{"compound": "MoTi₂N₃", "space_group": "I4/mmm, tetragonal", "method": "PET-MAD-S 1.6 (machine-learned potential)", "formation energy per atom [eV atom⁻¹]": -1.39}
{"compound": "Ni₃W₂B₅", "space_group": "Imm2, orthorhombic", "method": "DFT (PBE)", "formation energy per atom [eV atom⁻¹]": -0.19}
{"compound": "gamma-Na₂Si₂O₅", "space_group": "I4₁/a, tetragonal", "method": "DFT (PBEsol)", "formation energy per atom [eV atom⁻¹]": -2.52, "observed": "Na2Si2O5 (phase not stated): formation enthalpy = -591.35 kcal/mol (298 K, crystalline, from the elements)"}
{"compound": "YSc₂N₃", "space_group": "P3̄m1, trigonal", "method": "DFT-LDA", "formation energy per atom [eV atom⁻¹]": -2.28}
{"compound": "Ti₄MgO₈", "space_group": "R3̄m, rhombohedral", "method": "DFT (PBEsol)", "formation energy per atom [eV atom⁻¹]": -2.99}
{"compound": "Ge₄SSe₂Te", "space_group": "Cm, monoclinic", "method": "r2SCAN+rVV10", "formation energy per atom [eV atom⁻¹]": -0.17}
{"compound": "Ir₆TiScB", "space_group": "F4̄3m, cubic", "method": "MACE-MPA-0 (machine-learned potential)", "formation energy per atom [eV atom⁻¹]": -0.72}
{"compound": "Ge₂Sb₂Se₅", "space_group": "P3̄m1, trigonal", "method": "WC", "remark": "doubtful: it includes the strain energy of another functional's geometry", "formation energy per atom [eV atom⁻¹]": -0.25}
{"compound": "WVSi₄", "space_group": "Cmmm, orthorhombic", "method": "DFT (PBE)", "remark": "doubtful: it includes the strain energy of another functional's geometry", "formation energy per atom [eV atom⁻¹]": -0.37}
{"compound": "CrLiP₂O₇", "space_group": "P2₁, monoclinic", "method": "PBE+U", "formation energy per atom [eV atom⁻¹]": -2.69}
{"compound": "Cu₃PBi", "space_group": "P6̄m2, hexagonal", "method": "PBE+D3", "formation energy per atom [eV atom⁻¹]": 0.32}
{"compound": "Mn₄Ni₃SrO₁₂", "space_group": "Im3̄, cubic", "method": "PBE+U", "formation energy per atom [eV atom⁻¹]": -1.75}
{"compound": "ordered HgS₀.₆₂₅Se₀.₃₇₅", "space_group": "P3m1, trigonal", "method": "DFT (PBEsol)", "remark": "doubtful", "formation energy per atom [eV atom⁻¹]": -0.18}
{"compound": "ordered GaAs₀.₂₅Sb₀.₇₅", "space_group": "P4̄m2, tetragonal", "method": "DFT (PBE)", "formation energy per atom [eV atom⁻¹]": -0.19}
{"compound": "HfTi₂SrO₆", "space_group": "R32, rhombohedral", "method": "DFT-LDA", "remark": "doubtful: it includes the strain energy of another functional's geometry", "formation energy per atom [eV atom⁻¹]": -3.30}
{"compound": "PtCo", "space_group": "Pm3̄m, cubic", "method": "DFT (PBE)", "formation energy per atom [eV atom⁻¹]": 0.06, "observed": "PtCo (P4/mmm): formation enthalpy = -25 kJ/mol (thermochemical compilation)"}